Simulation summary

* Nb3Re3Si2B in Fmmm: DFT-r2SCAN volume 14 Å³ per atom
* Rb2BaO2 in P-3m1: DFT-HSE06 volume 28 Å³ per atom
* Sr6AgInN2 in P-6m2: DFT-r2SCAN volume 31 Å³ per atom
* NaNbO$_2$F$_2$ in No. 14: DFT-r2SCAN volume 13 Å³ per atom
* RbGeI$_3$ in No. 161: r2SCAN+rVV10 volume 41 Å³ per atom [expt.: RbGeI3 (Pm-3m): volume = 43.07 Å³/atom (diffraction)]
* Li2MgH4 in Imma: r2SCAN+rVV10 volume 10 Å³ per atom
* NaAlMo2O8 in C2/c: DFT-r2SCAN volume 14 Å³ per atom [expt.: volume = 14.07 Å³/atom (diffraction)]
* In$_2$N in No. 156: r2SCAN+rVV10 volume 19 Å³ per atom
* Zr$_2$TcAg in No. 225: DFT-PBE volume 19 Å³ per atom
* KAu$_4$In$_4$ in No. 87: r2SCAN+rVV10 volume 26 Å³ per atom
* Ir$_2$Te$_2$BrCl in No. 25: r2SCAN+rVV10 volume 24 Å³ per atom
* Y3BiO6 in Ia-3: DFT-r2SCAN volume 15 Å³ per atom